DFT results

| Crystal | Symmetry | Method | net spin moment [μB/atom] | lab value |
|---|---|---|---|---|
| Co9LuMg2 | P6_3/mmc, No. 194 | PBE | 1.1 | - |
| face-centered cubic Ni | - | PBE+SOC | 0.6 | saturation moment per atom 0.6 μB (bulk value) |
| Al2NiMn | P4/mmm, No. 123 | r2SCAN | 0.7 | Ni0.5Mn0.5Al (alloy, Pm-3m): saturation moment per atom 0.385 μB (4 K, vibrating sample magnetometry) |
| La3Ni3P7 | Amm2 | PBE | 0.0 | - |